Ag2ZnGaF7 (space group Imma); DD-RSH-CAM with spin-orbit coupling; calculated band gap: 6.78 eV
SrZnO2 (space group P3121); DFT-r2SCAN; calculated band gap: 2.74 eV [observed: SrZnO2 (Pnma): band gap 3.95 eV (nanostructure, optical absorption edge)]
Ti6ON2 (space group P42/mnm); DFT-r2SCAN; calculated band gap: 0.00 eV
enargite-type Cu3PS4, no spin; DFT-r2SCAN; calculated band gap: 1.39 eV
K2CaPbO4 (space group P2/m); DD-r2SCANH with spin-orbit coupling; calculated band gap: 3.64 eV
Cd4BeSe5 (space group I-4); an optimally tuned hybrid with spin-orbit coupling; calculated band gap: 2.33 eV
ordered Hg0.5Zn0.5Se (space group I-42d); DD-RSH-CAM with spin-orbit coupling; calculated band gap: 1.19 eV
NaBeSb (space group P63/mmc); r2SCANh; calculated band gap: 1.63 eV
ordered Cd0.2Zn0.8Te0.2Se0.8 (space group Imm2); DD-RSH-CAM with spin-orbit coupling; calculated band gap: 1.87 eV
YCu5Si3 (space group Pnma); DFT-r2SCAN; calculated band gap: 0.00 eV
TiNbSbO6 (space group P-1); G0W0 with spin-orbit coupling; calculated band gap: 3.94 eV
LiCaBi (space group Pnma); G0W0 with spin-orbit coupling; calculated band gap: 0.99 eV
Zn2PN3 (space group Cmc21); an optimally tuned hybrid with spin-orbit coupling; calculated band gap: 4.65 eV [observed: optical gap 3.7 eV (at an unstated temperature, by diffuse reflectance spectroscopy, on a powder)]
chalcopyrite CaGeN2; DD-r2SCANH with spin-orbit coupling; calculated band gap: 4.67 eV
MgCdSi2P4 (space group I-4); TASK; calculated band gap: 2.25 eV
Ga2Si2O7 (space group C2/m); DD-r2SCANH with spin-orbit coupling; calculated band gap: 7.52 eV